Calculated properties

According to r2SCAN, Si3CSn2 (P3m1) (+4.5% biaxial strain in the (0001) plane) has a mean atomic volume of 23 Å³ per atom.
At the GW (G0W0 from PBEsol) level, Nb₂O₅ (P2/m) shows a calculated lowest direct band-gap energy E_dir of 3.702 eV. When Nb2O5 (orthorhombic, Pbam) is measured, the band gap is 3.5 eV.
At the LDA level, Zn₃HgMgS₅ (R3m) shows a formation energy per atom of -0.9 eV atom⁻¹.
At the PBEsol level, Pt₂Nb (Immm) shows a mean atomic volume of 16 Å³ per atom. In experiments on it, the volume is 15.60 Å³/atom (diffraction).
At the GFN1-xTB (tight binding) level, CoNiSi4 (Imma) shows a mean atomic volume of 14 Å³ per atom.
According to PBEsol, 10H-ZnS (started as P63mc) has a calculated lowest direct band-gap energy E_dir of 2.102 eV. Measurements on ZnS (β, F-43m) find a band gap of 3.6 eV (0 K).
According to HSE06@PBE, Hf₂SnBaO₆ (Pmm2) has a calculated energy gap of 4.2 eV.
At the MACE-MPA-0 (machine-learned potential) level, MgZn3O4 (Cm) (+2.4% biaxial strain in the (100) plane) shows a mean atomic volume of 13 Å³ per atom.
According to PBEsol, Cs2AgYBr6 (P4/mmm) has a volumetric mass density of 4.427 g cm⁻³, a mean nearest-neighbor separation of 2.915 angstrom, a lattice constant a of 5.531 angstrom, a unit cell dimension c of 11.55 angstrom and a ⟨d⟩ from the Y site to its 6 NNs of 2.747 angstrom.
According to LDA, Pd has a mean atomic volume of 14 Å³ per atom. In the lab, it shows a volume of 14.75 Å³/atom (diffraction).
At the GFN1-xTB (tight binding) level, GeBi4Te7 (P-3m1) (+3% biaxial strain in the (0001) plane) shows a mean atomic volume of 29 Å³ per atom.
According to HSEsol, GeO (P4/nmm) (at 0.5 GPa) has a calculated energy gap of 1.4 eV.
According to PBEsol, Ga₅P₂As₂Sb (I-4m2) has a mean atomic volume of 23 Å³ per atom.
According to optB88-vdW, MoHfSe₃Te (P3m1) (+3.38% shear strain between [11-20] and [0001]) has a calculated energy gap of 0.0 eV.
According to LDA, BiInScLaO₆ (Pm) (remark: doubtful: it includes the strain energy of another functional's geometry) has a formation energy per atom of -2.5 eV atom⁻¹.
At the PBEsol level, Sn₂GeSeTe₂ (P3m1) shows a mean atomic volume of 28 Å³ per atom.
At the B3LYP level, tetragonal ZrO₂ (+3% biaxial strain in the (110) plane) shows a calculated lowest direct band-gap energy E_dir of 5.886 eV. Experiment gives ZrO2 (tetragonal, P42/nmc) a smallest direct gap of 5.87 eV (film, nanostructure, 5 nm layers in Al2O3 nanolaminate, Al2O3 absorption subtracted, optical transmission and reflection).
According to LDA, Ni₃Pt₂Co₃ (P4mm) has a formation energy per atom of -0.1 eV atom⁻¹.
According to PET-OMat-S (machine-learned potential), CoNi2Sn6 (I4/mmm) has a mean atomic volume of 20 Å³ per atom.
At the MACE-MPA-0+D3(BJ) (machine-learned potential) level, MgHg3O4 (Pm) (at 2 GPa) shows a mean atomic volume of 16 Å³ per atom.
At the PBEsol level, Sn₄WTi (Fdd2) (+4.5% biaxial strain in the (001) plane) shows a D(E) averaged from about 0.4 eV below to about 0.4 eV above E_F of 0.622 states/eV per atom, a total energy per atom referenced to zero strain of 49.55 meV per atom and an average of the two in-plane principal stresses (tension taken as positive) of 7.801 GPa.
At the MACE-MPA-0 (machine-learned potential) level, ZrHfO₄ (Pc) shows a mean atomic volume of 12 Å³ per atom.
According to PBEsol, AlTi₄N₃ MAX phase (-1.6% biaxial strain in the (0001) plane) has a mean atomic volume of 11 Å³ per atom. When unstrained AlTi4N3 (P63/mmc) is measured, the volume is 11.33 Å³/atom (diffraction).
According to WC, Ru₂Pt₂GeSi₃ (Pm) (on the lattice of Pt2Ni2GeSi3) has a D(E) averaged from about 0.2 eV below to about 0.2 eV above E_F of 0.578 states/eV per atom.
According to PBE, PbGeTi₂O₆ (I4mm) (-1% biaxial strain in the (001) plane) has a mean atomic volume of 14 Å³ per atom.
At the PBE level, Ag₂Mg (Fd-3m) shows a D(E) averaged from about 0.2 eV below to about 0.2 eV above E_F of 0.399 states/eV per atom.
At the PET-MAD-S 1.6 (machine-learned potential) level, Ni₂Hf₃Si₃ (Cmcm) (+3.6% biaxial strain in the (100) plane) shows a mean atomic volume of 16 Å³ per atom. Experimentally, unstrained Ni2Hf3Si3 (Cmcm) has a volume of 15.35 Å³/atom (diffraction).
At the rigid-ion Morse (force field) level, ZnSnO3 (R32) (-2.4% biaxial strain in the (0001) plane) shows a total energy per atom referenced to zero strain of 13.29 meV per atom and an average of the two in-plane principal stresses (tension taken as positive) of -8.240 GPa.
According to GLLB-SC, inverse spinel MgGa2O4 (Imma) (-2.4% uniaxial strain along [010], other dimensions held) has a calculated lowest direct band-gap energy E_dir of 5.391 eV.
According to PBE, half-Heusler BiPdY (F-43m) (+3% uniaxial strain along [110], other dimensions held) (remark: without LO-TO splitting) has a highest-frequency Γ mode without LO–TO splitting of 146 cm⁻¹.
According to r2SCAN, In₂Li₂RbCs₃F₁₂ (R3m) (remark: doubtful) has a harmonic average of the effective mass of holes over crystal directions of 6.147 m_e.
At the PBEsol level, NiTlCs₂F₆ (Fm-3m) shows a magnetic moment of 0.1 μB per atom.